Computed values

Compound, Space group, Case, Functional, Remark, Result, experimental value
rhombohedral ordered SnS0.25Se0.5Te0.25, R3m, fixed Ge4SSe2Te cell, DFT-PBEsol, doubtful: it relaxed to a cell whose proportions differ from the given one's by over 8%, density of states within about 0.2 eV of the Fermi energy 0.107 states/eV per atom, -
monoclinic ordered Al0.5Ga0.5S, Cm, -, HLE17, -, harmonic average of the effective mass of holes over crystal directions 0.876 m_e, -
Al2Te3, Imm2, -, DFT-PBEsol, -, average volume per atom 31.1 Å3/atom, -
monoclinic Cu3Pd3In2SnSb, Pm, -, DFT (LDA), -, calculated E_gap 0.00 eV, -
orthorhombic Cr3C2, Pnma, at 4.5 GPa, DFT (r2SCAN), -, calculated E_gap 0.00 eV, "Cr3C2 (Pnma) at ambient pressure: band gap 0 eV (metallic, no gap)"
GeBiSbSe4, -, sheet, HSE06@PBE, -, ionization potential (IP) 5.67 eV, -
Mo2VReTe8, Imm2, -, rev-vdW-DF2, -, average volume per atom 25.1 Å3/atom, -
triclinic C3H5NS2, P-1, -, HSE06+D3, -, lattice parameter along the a axis 5.502 Å; cell length b 6.500 Å; unit cell dimension c 7.734 Å; volumetric mass density 1.571 g/cm³; average nearest-neighbor distance ⟨d_NN⟩ 1.210 Å; shortest bond length from S to its first coordination sphere 1.667 Å, "a = 5.484, b = 6.5, c = 7.676 Å (single crystal, 150 K, single-crystal diffraction, on the paper's own axes)"
cubic Fe3Ge, Pm-3m, "+2% strain along [001], no Poisson relaxation", MACE-MPA-0 (machine-learned potential), -, E_strained − E_unstrained 3.052 meV per atom; uniaxial tensile stress (negative in compression) 3.897 GPa, -
AlB2-type WB2, P6/mmm, -, DFT (r2SCAN), -, C13 267.2 GPa; C33 395.9 GPa; C44 148.9 GPa; isotropic Poisson ratio (VRH) 0.291; polycrystalline longitudinal sound velocity 6.524 km s⁻¹; aggregate shear-wave velocity V_S 3.542 km s⁻¹, -
monoclinic MgCd3Zn2S6, Cm, -, DFT (r2SCAN), -, conduction-band effective mass 0.19 m_e, -
TiNbCo5Ni, Pmm2, on the lattice of TiNbCo5Al, DFT (r2SCAN), doubtful, average nearest-neighbor distance ⟨d_NN⟩ 2.515 Å; average distance from the Ni site to its 12 nearest neighbors 2.556 Å, -
ScAlO3, P63/mmc, -, DFT-PBEsol, doubtful: the cell is unstable against strain in DFT, C11 256.8 GPa; C12 271.0 GPa; C13 75.93 GPa; C33 292.0 GPa; C44 72.35 GPa, -
orthorhombic W2MoCo3, Pmm2, at 1.5 GPa, hybrid DFT (HSE06), -, density of states within about 0.2 eV of the Fermi energy 0.611 states/eV per atom, -
trigonal AgInTe2, P3m1, (0001) in-plane biaxial strain of -0.8%, DFT-PBEsol, -, ε_zz (z normal to the (0001) plane) 0.661 %, -
hexagonal ordered Ta0.5Nb0.5Co2, P-6m2, -, hybrid DFT (HSE06), -, magnetic moment per atom 1.53 μB per atom, -
monoclinic C, C2/m, -, DFT (r2SCAN), -, calculated lowest direct band-gap energy E_dir 4.914 eV, "C (diamond, Fd-3m): smallest direct gap 7.02 eV (single crystal, 295 K, type IIb, optical)"
tetragonal WCo2Zn, P4/mmm, -, r²SCAN-L, -, ΔE_f 0.04 eV/atom, -
monoclinic Cs2BaCd2Se4, C2/m, -, DFT (r2SCAN), -, average volume per atom 35.9 Å3/atom, -
Y3FeGa5, P-62m, -, SevenNet-l3i5 (machine-learned potential), without LO-TO splitting, ω_max(Γ) 174 1/cm, -
triclinic Si20H46N2O2Zn2, P-1, -, rVV10, -, lowest q = 0 optical phonon frequency ν_opt (minus sign if imaginary) 21.17 1/cm, -
tetragonal Nd2AlNO3, I4mm, -, DFT-PBEsol, -, average volume per atom 11.9 Å3/atom, volume 12.28 Å³/atom (diffraction)
AgCuHgGeTe4, I-4, "+1.6% uniaxial strain along [110], other dimensions held", hybrid DFT (HSE06), -, calculated lowest direct band-gap energy E_dir 0.165 eV, -
triclinic Mg2CoAs2O8, P-1, -, PBEsol+DMFT, -, largest local d moment surviving at long times in the paramagnet 2.888 Bohr magnetons; instantaneous d-shell moment (maximum over sites) 2.913 Bohr magnetons, -
monoclinic V2Ta3Si4, P21/c, -, DFT-PBEsol, -, density of states within about 0.4 eV of the Fermi energy 0.645 states/eV per atom, -
monoclinic La4PdAuSn8, Cm, -, hybrid DFT (HSE06), -, density of states within about 0.4 eV of the Fermi energy 0.316 states/eV per atom, -
cubic Pt7Ni, Fm-3m, "AFM, alternating (111) planes", BEEF-vdW, doubtful: it includes the strain energy of another functional's geometry, total energy relative to the FM-initialised calculation -1.42 meV per Ni atom, -
Ni3AuAl2, P6/mmm, on the lattice of Ni3AuIn2, LDA+SOC, doubtful, density of states within about 0.2 eV of the Fermi energy 0.821 states/eV per atom; largest local spin magnetic moment μ_spin 0.000 Bohr magnetons, -
triclinic C10H12P2, P-1, -, r²SCAN+D3(BJ), -, lowest q = 0 optical phonon frequency ν_opt (minus sign if imaginary) 44.75 1/cm, -
trigonal Ba2NiF6, P-3m1, -, PBEsol+U, doubtful, conduction-band effective mass 4.52 m_e, -
orthorhombic InGa4AlSb6, Pmm2, -, DFT-PBEsol, -, ΔE_f -0.10 eV/atom, -
Cu8Pb, I4/mmm, on the lattice of Cu8Ge, DFT (r2SCAN), -, density of states within about 0.2 eV of the Fermi energy 0.267 states/eV per atom, -